Comparing methods with experiment: Curie-Weiss temperature

### RbVF3 (Pm-3m)
| source | value | notes |
|---|---|---|
| expt. | -190 K | cubic perovskite, magnetic susceptibility |
| r²SCAN+U+rVV10 fit to orders | -137 K | calculated |
| r²SCAN+U | -126 K | calculated |

### RbCoF3 (Pm-3m)
| source | value | notes |
|---|---|---|
| expt. | -180 K | - |
| r²SCAN linear response | -259 K | calculated |
| r²SCAN+U | -179 K | calculated |

### CoVO3 (P-1)
| source | value | notes |
|---|---|---|
| expt. | -22 K | ilmenite type, triclinic, corrected for atomic diamagnetism, Curie-Weiss fit |
| r²SCAN linear response | 19 K | calculated |
| r²SCAN+U | -0.84 K | calculated |

### Cs2AgF4 (Cmce)
| source | value | notes |
|---|---|---|
| expt. | 30 K | from the paramagnetic susceptibility |
| r2SCAN | 82 K | calculated |

### alpha-MnTe
| source | value | notes |
|---|---|---|
| expt. | -690 K | hexagonal, polycrystal, magnetic susceptibility |
| expt. | -692 K | hexagonal, magnetic susceptibility |
| expt. | -715 K | - |
| expt. | -585 K | from the magnetic susceptibility |
| r2SCAN | -604 K | calculated |

### ilmenite CoTiO3
| source | value | notes |
|---|---|---|
| expt. | -3 K | ilmenite, dc susceptibility |
| expt. | -15 K | ilmenite, dc susceptibility |
| expt. | -9.2 K | - |
| expt. | -4.5 K | ilmenite, dc susceptibility |
| r²SCAN+U | 28 K | calculated |

### Mn2(PO4)F (C2/c)
| source | value | notes |
|---|---|---|
| expt. | -50 K | Curie-Weiss fit above about 100 K, magnetic susceptibility |
| r²SCAN+U | -37 K | calculated |

### MnCl2·4H2O (P21/c)
| source | value | notes |
|---|---|---|
| expt. | -1.8 K | monoclinic |
| expt. | -1.79 K | monoclinic |
| r²SCAN+U+rVV10 | -1.8 K | calculated |

### B2 TiCo (Pm-3m)
| source | value | notes |
|---|---|---|
| expt. | -440 K | - |
| r2SCAN | 758 K | calculated |

### Cu3(CO3)2(OH)2 (P21/c)
| source | value | notes |
|---|---|---|
| expt. | -10 K | monoclinic |
| r²SCAN+U | -11 K | calculated |

### CuSeO4·5H2O (P-1)
| source | value | notes |
|---|---|---|
| expt. | 0.05 K | paramagnetic Cu sublattice at (1/2,1/2,0) only, NMR |
| r²SCAN+U+rVV10 | -0.33 K | calculated |

### Li2VSiO5 (P4/nmm)
| source | value | notes |
|---|---|---|
| expt. | -8.2 K | give or take 1, from the magnetic susceptibility |
| r²SCAN+U | -2.4 K | calculated |

### AgFe3(SO4)2(OH)6 (R-3m)
| source | value | notes |
|---|---|---|
| expt. | -803 K | jarosite |
| expt. | -798 K | jarosite |
| r²SCAN+U | -429 K | calculated |

### MnTeO3 (Pnma)
| source | value | notes |
|---|---|---|
| expt. | -130 K | orthorhombic high-pressure form, MnSeO3 type |
| r²SCAN+U | -72 K | calculated |

### NaFeGe2O6 (C2/c)
| source | value | notes |
|---|---|---|
| expt. | -135 K | pyroxene, monoclinic C2/c, powder, Curie-Weiss fit above 100 K, SQUID magnetometry |
| r²SCAN+U | -94 K | calculated |

### GdCrO3 (Pnma)
| source | value | notes |
|---|---|---|
| expt. | -20 K | magnetic susceptibility |
| r2SCAN | -79 K | calculated |